When triclinic Ba12Sr4Ca7Mo8O45(BO3) (#1) is calculated with HSE06 (remark: the magnetic order is undecided), the largest atomic moment is 0.41 μB and the magnetisation is 0.01 T.

When MnGa3 (P42/mnm) is calculated with r2SCAN, the largest atomic moment is 2.08 μB, the magnetisation is 0.00 T, the size of the spin polarisation at Fermi level is 0.00 % and the lead of parallel spins over the best other order is -39 meV per magnetic atom.

We ran r2SCAN on triclinic NbWO4 (#2) and found that its volume is 11.4 Å³/atom.

When monoclinic Ba2VF6 (#14) is calculated with r2SCAN+U, the bulk modulus is 40 GPa.

We ran r2SCAN on a (103)-oriented tetragonal ZnGa2GeN4 surface (#121) and found that its surface energy is 2.39 J/m2.

When trigonal Li2La8Si6O25 (#143) is calculated with HSE06, the calculated band gap is 5.46 eV.

When mullite-type Bi2Ga4O9 is calculated with r2SCAN+rVV10, the bulk modulus is 108 GPa. Experiment gives it a bulk modulus of 102 GPa (synchrotron powder XRD in diamond anvil cell).

When Ba2CoSbO6 (C2/m) is calculated with r2SCAN+U, the energy to give off O2 is 2.95 eV per molecule and the mass that the first step gives off as O2 is 1.0 %.